Computed values

Compound; Space group; Case; Method; Result; lab value
Ga2 Hf6 Ni1; #189; -; r²SCAN; density of states within about 0.2 eV of the Fermi level 0.927 states/eV per atom; -
AuCu3-type LaPd3; -; -; r2SCAN+SOC; density of states within about 0.4 eV of the Fermi level 0.252 states/eV per atom; -
Hf3Zr2VN6; P3m1; +2% biaxial strain in the (0001) plane, other dimensions held; GGA-PBEsol; "density of states within about 0.4 eV of the Fermi level 0.439 states/eV per atom; energy relative to the unstrained cell 17.62 meV/atom; mean in-plane stress, positive in tension 12.09 GPa"; -
Al2 S2 Se3; #8; +1% [010] uniaxial strain; PET-OMAD-S+D3(BJ) (machine-learned potential); volume 20.8 Å³/atom; -
Pd11 Zr9; #87; pressurized to 16 GPa; r²SCAN; "lattice constant a 10.07 Å; lattice constant c 6.647 Å; density 9.819 g/cm³; mean distance to the nearest neighbour 2.707 Å; shortest distance from Pd to its first shell of neighbours 2.676 Å; longest distance from Pd to its first shell of neighbours 3.323 Å"; Pd11 Zr9 (I4/m) at ambient pressure: a = 10.31, c = 6.94 Å
gamma-TiAl; -; +0.5% [001] uniaxial strain; HSE; calculated band gap 0.00 eV; unstrained TiAl (phase not stated): band gap = 0 eV (metallic, no gap)
Al6 Bi1 Ga2 P6 Sb1; #8; pressurized to 1 GPa; PET-OMAD-S (machine-learned potential); volume 22.2 Å³/atom; -
Ge1 Sc4 Se8 Sn1; #160; -; HSE; energy of formation -1.39 eV/atom; -
Al5 Cu4 Fe2 In3; #5; -; GGA-PBEsol; energy of formation -0.07 eV/atom; -
Nb3 S8 V1; #187; -; r2SCAN+D3(BJ); energy of formation -1.24 eV/atom; -
Cu1 Ir3 Pt4; #123; -; vdW-DF-cx; density of states within about 0.2 eV of the Fermi level 1.365 states/eV per atom; -
Sr3CaNi4O8; Pm; -; r²SCAN; "density 5.521 g/cm³; mean distance to the nearest neighbour 2.134 Å; lattice constant a 5.600 Å; lattice constant b 3.307 Å; lattice constant c 10.81 Å; β of the conventional cell 90.15 °"; -
hexagonal WSi2; -; -; SCAN; volume 13.2 Å³/atom; WSi2 (I4/mmm): volume = 13.48 Å³/atom (diffraction)
B3 C1 Hf2; #44; uniaxial ε_[010] = -3%, ε⊥ = 0; r²SCAN; "density of states within about 0.2 eV of the Fermi level 0.269 states/eV per atom; energy relative to the unstrained cell 10.81 meV/atom; uniaxial stress, positive in tension -12.17 GPa"; -
Ir1 Mo1 Si1; #62; -; HSEsol+SOC; density of states within about 0.4 eV of the Fermi level 0.541 states/eV per atom; -
Al4 Mn2 Sc1; #139; in the unit cell of ScMn2Ga4; PBEsol+DMFT; "largest lasting moment of a d shell in the paramagnet 1.962 μB; largest instantaneous moment of a d shell 2.673 μB"; -